{"compound": "Zn2MnO3", "space_group": "No. 71", "method": "PBE+U", "heat of formation [eV atom⁻¹]": -1.74}
{"compound": "rock-salt SiC", "space_group": "Fm-3m", "system": "+3% biaxial strain in the (001) plane", "method": "PET-MAD-S 1.6 (machine-learned potential)", "remark": "without LO-TO splitting", "maximum zone-center phonon frequency (no LO-TO splitting) [cm^-1]": 535, "measured": "unstrained SiC (3C (zinc blende), F-43m): highest zone-centre phonon = 797.5 cm⁻¹ (292 K, FTIR reflectance)"}
{"compound": "B2 TiCu", "space_group": "Pm-3m", "system": "started as P4/mmm", "method": "DFT (PBE)", "remark": "doubtful: it includes the strain energy of another functional's geometry", "energy per atom referenced to the P3m1 structure [meV atom⁻¹]": -173.2}
{"compound": "KCuH3", "space_group": "I4/mcm", "method": "PBE+D3(BJ)", "calculated band gap [eV]": 0.00}
{"compound": "cobalt(II) selenide", "space_group": "No. 194", "system": "under uniaxial strain of -1.2% in the [0001] direction", "method": "DFT (PBE)", "remark": "doubtful", "average Fermi velocity [10⁵ m/s]": 3.291}
{"compound": "BiPtRhLi", "space_group": "No. 216", "method": "DFT (PBE)", "V/N [Å3/atom]": 17.0}
{"compound": "ordered Sc0.25In0.5Al0.25N", "space_group": "No. 156", "method": "DFT-LDA", "direction-averaged hole mass mh (harmonic mean) [mₑ]": 0.589}
{"compound": "Ni5Fe3", "space_group": "No. 6", "method": "EAM (force field)", "B0 [GPa]": 150}